Computed values

When Rb3K3MnO4 in P63mc is calculated with r²SCAN, the largest on-site spin moment is 4.360 μB. We ran r²SCAN on NiFe2P2O8 in P2_1/c and found that its largest on-site spin moment is 3.650 μB. We ran r²SCAN on NiLa4O7 in C2/m and found that its largest on-site spin moment is 1.540 μB. When GdZnPO in R-3m is calculated with r²SCAN, the largest on-site spin moment is 6.750 μB. We ran r²SCAN0 on Ti2ZnNiO6 in R3 (-3% uniaxial strain along [1-100]) and found that its largest on-site spin moment is 1.750 μB. When Pd2Eu2Ge in Fdd2 is calculated with PBE+U, the largest on-site spin moment is 6.750 μB. We ran PBE+U on an atomically thin sheet of ferric oxychloride (FeOCl) (remark: not the ground state) and found that its largest on-site spin moment is 4.181 μB. We ran r²SCAN on Ni6Sr4TeO16 in Fmm2 and found that its largest on-site spin moment is 1.810 μB. When manganese(II) carbonate (MnCO3) in R-3c (on the lattice of ZnCO3) is calculated with SCAN, the largest on-site spin moment is 4.548 μB. As measured, unstrained MnCO3 (calcite, R-3c) has an ordered moment of 5 μB (for Mn). When Cr9Na2O19 in C2/m is calculated with r²SCAN, the largest on-site spin moment is 2.400 μB. We ran PBE+U on Eu2Pt6NiIn16 in Cmmm and found that its largest on-site spin moment is 6.730 μB. We ran RPBE+U on TiZrTa2O8 in Pmm2 and found that its largest on-site spin moment is 0.923 μB. We ran r²SCAN+rVV10 on Cd2MnS3 in I-4m2 (on the lattice of MnHg2S3) and found that its largest on-site spin moment is 4.080 μB. We ran GGA-PBEsol on alpha-quartz-type ferric phosphate (remark: not the ground state) and found that its largest on-site spin moment is 3.960 μB. When FePO4 (Pnma) is measured, the ordered moment is 4.15 μB (for Fe, at 2 K, by neutron diffraction, on a powder). We ran GGA-PBE on Ga8Tl8Ni7Sc6 in Fm-3m and found that its largest on-site spin moment is 0.000 μB. We ran r²SCAN on Fe3CuO2F6 in P2_1/c and found that its largest on-site spin moment is 4.100 μB. We ran r²SCAN on TiMnLiF6 in P321 and found that its largest on-site spin moment is 4.630 μB. When FeKTe2 in C2/c (+3% biaxial strain in the (010) plane, other dimensions held) is calculated with GGA-PBEsol, the largest on-site spin moment is 2.932 μB. We ran GGA-PBEsol on Ti3VO6 in R3 and found that its largest on-site spin moment is 1.284 μB. When spinel nickel germanate (spins ferromagnetic) is calculated with mBJ, the largest on-site spin moment is 1.772 μB. When Ni2GeO4 (cubic, Fd-3m) is measured, the ordered moment is 2.2 μB (for Ni, 4.2 K). We ran AM05+U on PdFe3Li3O8 in R-3m (-1.6% biaxial strain in the (0001) plane) and found that its largest on-site spin moment is 4.269 μB. We ran r²SCAN on Pb2CuTeO6 in I4/m (+2% biaxial strain in the (001) plane, other dimensions held) and found that its largest on-site spin moment is 0.682 μB, its strain energy is 10.52 meV per atom and its average of the two in-plane principal stresses (tension taken as positive) is 6.207 GPa. We ran r²SCAN on VLa2NaO6 in C2/m and found that its largest on-site spin moment is 0.000 μB. We ran PBE+U on GaNi2Gd6 in Immm and found that its largest on-site spin moment is 7.020 μB.